Simulation summary

* GaAlNP (space group P3m1), +2% biaxial strain in the (0001) plane: PBEsol (remark: without LO-TO splitting) ω_max(Γ) 540 1/cm
* GePbTe2Tl2, atomically thin sheet, uniaxially strained by +2.4% along a shortest lattice vector: PBEsol calculated band gap E_g 0.00 eV
* AsMgPZn2 (space group P3m1), constrained to the MgCd2PAs lattice: PBEsol mean distance to the closest neighbouring atom 2.623 angstrom, avg. NN distance at the Zn site (7 neighbors) 2.766 angstrom
* quartz (silica) (space group P3_221): PET-OMAD-S (machine-learned potential) (remark: without LO-TO splitting) ω_max(Γ) 1125 1/cm; vs expt.: highest zone-centre phonon 1157 cm⁻¹ (1.5 K, infrared reflectivity fit)
* Ti3CN2 (space group Cmcm): r²SCAN volume 9.7 Å3/atom
* w-boron nitride: GW (G0W0 from LDA) calculated band gap E_g 7.01 eV; vs expt.: BN (phase not stated): band gap 6.4 eV (300 K, indirect)
* BrCsI2Sn perovskite (space group P4/mmm), ε_biax = +1.5% in the (001) plane, all other strains zero: PBEsol (remark: doubtful) E(ε) − E(0) 2.890 meV per atom
* Mn2Sb2Te5 (space group P-3m1), [1-100]–[0001] shear strain: +3%: LDA average DOS within approximately ±0.2 eV of the Fermi level 0.166 states/eV per atom, spin polarization P close to the Fermi level 21.04 %, largest on-site spin moment 4.620 μB
* Li2VNbO6 (space group P4/m): SevenNet-l3i5 (machine-learned potential) K_0 142 GPa
* NbO4Ti (space group Cmmm), -1.5% axial strain in the [100] direction: PBEsol volume 10.9 Å3/atom
* SnSi3CGe3 (space group Pmm2): AM05 (remark: doubtful: it includes the strain energy of another functional's geometry) enthalpy of formation 0.25 eV atom⁻¹
* B4InSb5 (space group Cm): PET-OMat-S (machine-learned potential) K_0 76 GPa
* Lu2AgTl (space group Fm-3m), at 4.5 GPa: PBEsol volume 21.9 Å3/atom
* ordered In0.375Ga0.625N (space group Pm), ε_biax = +1.5% in the (001) plane, all other strains zero: PW91 E(ε) − E(0) 6.124 meV per atom, mean in-plane stress (negative in compression) 4.684 GPa
* L12 FeNi3 (space group Pm-3m), ε_biax = +3% in the (001) plane, all other strains zero: LAK calculated band gap E_g 0.00 eV
* Al3Hf3V2 (space group P6_3/mcm), constrained to the Hf3Nb2Al3 lattice: PBEsol mean distance to the closest neighbouring atom 2.756 angstrom, avg. NN distance at the V site (8 neighbors) 2.733 angstrom